Computed values

With HSE06, we obtain for BeAg2SnTe4 [I-42m, tetragonal] (+0.75% shear, axes [100] and [001]) (remark: doubtful) a calculated band gap of 0.36 eV.
Calculations on zirconium diselenide [R-3m, rhombohedral] ((0001) biaxial strain, ε = +1.5%) with r2SCAN+D3(BJ) yield a calculated band gap of 0.63 eV. As measured, unstrained ZrSe2 (P-3m1) has a band gap of 1.18 eV.
Calculations on NbMo4Si [Amm2, orthorhombic] (uniaxially strained by +2% along [001]) with HSE06 yield a calculated band gap of 0.00 eV.
Calculations on CuAuSb4 [Fdd2] with AM05 yield a calculated band gap of 0.00 eV.
With PBEsol, we obtain for KVCl6 [R-3, rhombohedral] (keeping the RbVCl6 lattice) a calculated band gap of 0.91 eV.
Calculations on ordered Ge0.5Si0.5O2 [Cmmm, orthorhombic] ((001) biaxial strain, ε = +2%) with HSE06 yield a calculated band gap of 4.98 eV.
With r2SCAN, we obtain for MoPtAl2 [P4/mmm, tetragonal] ((001) biaxial strain, ε = -1%) a calculated band gap of 0.00 eV.
With HSE06, we obtain for ordered YTe0.5S0.5 [R3m, rhombohedral] a calculated band gap of 0.00 eV.
Calculations on Sr2ZnTe2F2 [P-4m2, tetragonal] (under biaxial strain of +3.6% in the (100) plane, other dimensions fixed) with HSE06 yield a calculated band gap of 2.15 eV.
With B1WC, we obtain for Ba2LaRuO6 [R-3, rhombohedral] (remark: not the ground state) a calculated band gap of 1.88 eV.
With HSE06, we obtain for AlSiCN [P3m1, trigonal] a calculated band gap of 4.44 eV.
Calculations on antiperovskite Sc3InN [Pm-3m, cubic] (-3% [111] uniaxial strain, lateral dimensions fixed) with r2SCAN+D3(BJ) yield a calculated band gap of 0.00 eV.
With HSE06, we obtain for In3SbTe2 [Immm] (at 2 GPa) a calculated band gap of 0.00 eV.
Calculations on ordered Ta0.5Nb0.5Co3 [Fm-3m, cubic] ((110) biaxial strain, ε = +3%) with AM05 yield a calculated band gap of 0.00 eV.
Calculations on ordered Al0.75Ga0.25As0.5Sb0.5 [C2, monoclinic] with HSE06 yield a calculated band gap of 1.74 eV.
With HSE06, we obtain for Co2Al2Si [P-3m1] a calculated band gap of 0.00 eV.